Compound & Space group & Method & V/N [Å3/atom] & experiment \\
\hline
RhPtSi2 & P21/m & r2SCAN & 14.4 & - \\
CePd2In & P63/mmc & PBE & 21.5 & volume = 21.32 Å³/atom (diffraction) \\
Li5PSe & P4/mmm & r2SCAN & 15.2 & - \\
AgAuGa2O4 (silver gold gallium oxide) & R3m, no. 160 & r2SCAN & 12.0 & - \\
Rb3Cu4F12 & I4mm & r2SCAN & 13.7 & - \\
SrBiO2I & Cmcm & PBE & 24.0 & volume = 22.80 Å³/atom (diffraction) \\
Rb2BaAs2 & R3m & HSE06 & 39.1 & - \\
LiLaPtAs2 (lithium lanthanum platinum arsenide) & P4/nmm, no. 129 & r2SCAN & 20.4 & - \\
MoMnAs2 (molybdenum manganese arsenide) & P6_3/mmc, no. 194 & r2SCAN & 17.0 & - \\
K3 Na1 O12 Tc2 W2 & P6_3/mmc, no. 194 & r2SCAN+rVV10 & 12.4 & - \\
HfIr & P213 & r2SCAN & 18.2 & - \\
As3 B6 S1 & P-3m1, no. 164 & r2SCAN+rVV10 & 14.7 & - \\
AlCrVO7 (aluminum chromium vanadium oxide) & P1, no. 1 & r2SCAN+U & 17.8 & - \\
CsCdAs (cesium cadmium arsenide) & Cmcm, no. 63 & r2SCAN+rVV10 & 38.2 & - \\
KCu2VSe4 (potassium copper vanadium selenide) & Pma2, no. 28 & r2SCAN+rVV10 & 25.8 & KCu2VSe4 (Ama2): volume = 24.37 Å³/atom (293 K, diffraction) \\
Y4Mn3I (yttrium manganese iodide) & I4/mmm, no. 139 & PBE & 23.9 & - \\
Rb4BiSnI3 (rubidium bismuth tin iodide) & R3m, no. 160 & r2SCAN+rVV10 & 44.7 & - \\
SrBe3O4 (strontium beryllium oxide) & P-62c, no. 190 & HSE06 & 10.1 & volume = 10.21 Å³/atom (diffraction) \\
CoMnVO5 & C2/c & r2SCAN+U & 12.0 & - \\
KZnAs (potassium zinc arsenide) & P-6m2, no. 187 & r2SCAN+rVV10 & 25.9 & KZnAs (P63/mmc): volume = 26.43 Å³/atom (diffraction) \\
BaRu4B4 (barium ruthenium boride) & P4_2/n, no. 86 & PBE & 13.2 & - \\
Ba1 O6 Ra1 Tc1 Ti1 & Cm, no. 8 & r2SCAN+rVV10 & 13.2 & - \\
I3 Li6 N1 & I4/m, no. 87 & r2SCAN & 21.6 & - \\
NaTaO3 & R-3c & r2SCAN & 11.8 & NaTaO3 (Pnma): volume = 11.74 Å³/atom (diffraction) \\
TlAgCdSe2 & P-3m1 & r2SCAN+rVV10 & 26.8 & - \\
HgMn2O4 (mercury manganese oxide) & I4_1/a, no. 88 & r2SCAN+U & 12.3 & - \\
intermetallic SrLaZn2Sn2 & P-3m1, no. 164 & r2SCAN & 27.4 & - \\
Ba2Cr3CoAs4 & C2/m & r2SCAN & 24.0 & - \\
K2BiO2Cl & P2/c & HSE06+D3 & 22.9 & - \\
B1 C1 Ca1 F5 O2 & C222_1, no. 20 & r2SCAN & 15.3 & - \\
HgFe2O4 (mercury iron oxide) & Fd-3m, no. 227 & r2SCAN+U & 12.2 & - \\
Ca3Al2P4 (calcium aluminum phosphide) & C2/c, no. 15 & r2SCAN+rVV10 & 22.1 & - \\